Compound & Symmetry & System & Method & Remark & Result & observed \\
\hline
PtNi5 & P-6m2 & +1.5% biaxial strain in the (0001) plane & PBEsol & - & magnetic moment per atom 0.62 μB per atom & - \\
Co$_2$LiSi & Fm$\bar{3}$m & constrained to the LiRh$_2$Si lattice & HSE06 & doubtful; without LO-TO splitting & highest optical phonon frequency at Γ 475 cm⁻¹ & - \\
As$_2$Ga$_4$InN$_2$Sb & Cm & - & optB88-vdW & - & D(E) averaged from about 0.4 eV below to about 0.4 eV above E$_F$ 0.100 states/eV per atom & - \\
BaMgO$_2$ & P4/nmm & under 16 GPa pressure & HSE06 & - & calculated E$_g$ (direct) 4.487 eV & - \\
H$_2$ILu & R$\bar{3}$m & - & rVV10 & - & ΔH$_f$ -0.98 eV per atom & - \\
Ir$_2$VW & P4/mmm & - & optB88-vdW & - & D(E) averaged from about 0.2 eV below to about 0.2 eV above E$_F$ 0.850 states/eV per atom; mean magnitude of the group velocity on the Fermi surface 4.613 10⁵ m/s & - \\
Sc2CuAgSn2S6 & Cm & +1% uniaxial strain along [100] & HSE06 & - & calculated E$_{gap}$ 1.51 eV & - \\
MgNi$_4$Ti & F$\bar{4}$3m & - & LAK & - & calculated E$_{gap}$ 0.00 eV & - \\
ScYN2 & Pmmn & - & PBEsol & - & isotropic shear modulus μ (Hill approximation) 139.2 GPa; polycrystalline Young's modulus (Hill) 334.8 GPa; Poisson's ratio (Voigt–Reuss–Hill average) 0.203; v$_L$ (polycrystal) 8.414 km s⁻¹; v$_t$ (polycrystal) 5.137 km s⁻¹; Debye temperature derived from elastic moduli 723.1 K & - \\
I$_4$K$_2$Mg & I4/mmm & - & r2SCAN & without LO-TO splitting & highest optical phonon frequency at Γ 178 cm⁻¹ & - \\
zinc telluride & - & applied [110]–[001] shear of +1.5% & r2SCAN & - & calculated E$_{gap}$ 1.74 eV & unstrained ZnTe (cubic, F-43m): band gap = 2.26 eV (300 K) \\
Ag$_2$CdSnTe$_4$ & I$\bar{4}$2m & - & PET-OMAD-S+D3(BJ) (machine-learned potential) & - & frequency of the lowest Γ-point optical mode (negative values denote imaginary frequencies) 25.43 cm⁻¹ & - \\
Ba$_2$O$_6$YZr & C2/m & under biaxial strain of +2.4% in the (001) plane & r2SCAN & without LO-TO splitting & highest optical phonon frequency at Γ 705 cm⁻¹ & - \\
zinc-blende GaSb & F-43m & at 1 GPa & PBEsol & - & calculated E$_g$ (direct) 0.146 eV & GaSb (F-43m) at ambient pressure: band gap = 0.67 eV (direct) \\
AuMgPtSc & F$\bar{4}$3m & constrained to the MgScPtCu lattice & r2SCAN & without LO-TO splitting & highest optical phonon frequency at Γ 301 cm⁻¹ & - \\
AcK$_2$Se$_4$Y & P2/m & - & r2SCAN+SOC & - & cell volume per atom 31.9 Å3/atom & - \\
CdO$_4$Zn$_3$ & P$\bar{4}$m2 & - & LDA+U & - & directional harmonic mean hole mass ⟨1/m$_h$*⟩⁻¹ 0.425 m_0 & - \\
H$_4$PdSr & Immm & - & PBEsol & doubtful & effective mass of electrons 0.44 m_0 & - \\
rock-salt CaO & Fm-3m & -2% biaxial strain in the (111) plane & PBEsol & - & cell volume per atom 13.2 Å3/atom & unstrained CaO (Fm-3m): volume = 13.91 Å³/atom (diffraction) \\
fluorite-type lanthanum dihydride & Fm$\bar{3}$m & - & LAK & - & cell volume per atom 15.7 Å3/atom & volume = 15.09 Å³/atom (diffraction) \\
AlInSe$_2$ & Cc & - & SevenNet-l3i5 (machine-learned potential) & - & cell volume per atom 28.0 Å3/atom & - \\
α-copper gallium oxide & - & under 5 GPa pressure & r2SCAN & - & cell volume per atom 10.6 Å3/atom & CuGaO2 (R-3m) at ambient pressure: volume = 11.32 Å³/atom (diffraction) \\
CaSeSnSr$_2$Te$_3$ & Pm & - & PBEsol & - & B$_0$ 40 GPa & - \\
NaH2N & Pmmn & - & RPA@r2SCAN & - & ΔH$_f$ -0.36 eV per atom & NaH2N (Fddd): formation enthalpy = -28.4 kcal/mol, or -0.308 eV/atom (298 K) \\
monoclinic AlNbO4 & C2/m & - & PBEsol & - & calculated E$_{gap}$ 3.57 eV & - \\
Au$_3$KNa$_2$PSb & R3m & - & PBEsol & - & ΔH$_f$ -0.40 eV per atom & - \\
PtSe$_6$SnTi & Cm & - & r2SCAN+D3(BJ) & - & ΔH$_f$ -0.70 eV per atom & - \\
AgGe$_2$Mg$_4$Pt & P$\bar{6}$m2 & - & PBEsol & - & cell volume per atom 18.4 Å3/atom & - \\
Pr2Zr2O5S2 & I4/mmm & - & MACE-MPA-0 (machine-learned potential) & - & isotropic shear modulus μ (Hill approximation) 41.70 GPa; polycrystalline Young's modulus (Hill) 112.3 GPa; C11 204.2 GPa; C12 81.66 GPa; C13 93.45 GPa; C33 155.5 GPa & - \\
N$_2$O$_3$Sc$_4$ & C2/m & - & r2SCAN & - & average distance between Sc and its 3 nearest neighbours 2.086 Å & - \\
C$_4$SiTaV$_2$ & P3m1 & under biaxial strain of +2% in the (10$\bar{1}$0) plane & TM & - & D(E) averaged from about 0.2 eV below to about 0.2 eV above E$_F$ 0.609 states/eV per atom & - \\
K$_2$O$_4$PbZn & P2/m & - & SevenNet-l3i5 (machine-learned potential) & - & frequency of the lowest Γ-point optical mode (negative values denote imaginary frequencies) 78.90 cm⁻¹ & - \\